First-principles data

SrMg2Bi2 (P-3m1)
functional: HSE
calculated energy band gap: 1.1 eV

YIrAl4Si2 (P4/mmm, tetragonal)
functional: r²SCAN
calculated energy band gap: 0.0 eV

SrYIr4 (F-43m, cubic)
functional: HISS
calculated energy band gap: 0.0 eV

HfZr2N2 (Immm, orthorhombic)
functional: GGA-PBEsol
calculated energy band gap: 0.0 eV

Cd3Zn2Se2Te3 (Imm2, orthorhombic), +1% biaxial strain in the (010) plane
functional: DFT-LDA
calculated energy band gap: 0.5 eV

Sr2Ca2Mg2Sb2AsP (Cm)
functional: HSE
calculated energy band gap: 1.3 eV

Sc6In3PN2 (C2/m, monoclinic)
functional: HISS
calculated energy band gap: 0.0 eV

Zr2CS (R3m, rhombohedral)
functional: HSE
calculated energy band gap: 0.0 eV
experiment: Zr2CS (211 MAX phase, hexagonal, P63/mmc): band gap 0 eV (metallic, no gap)

Ca6Se3O2 (C2/m), +0.5% biaxial strain in the (001) plane
functional: AM05
remark: doubtful: the gap is so narrow that the bands may be crossed or inverted
calculated energy band gap: 0.0 eV

3R-WS2 (R3m)
functional: r2SCAN+rVV10
calculated energy band gap: 1.2 eV
experiment: optical gap 2.07 eV (3R)

Pd5Cd (P4/mmm, tetragonal)
functional: HSE
calculated energy band gap: 0.0 eV

HfCu (Cmme)
functional: HSE
calculated energy band gap: 0.0 eV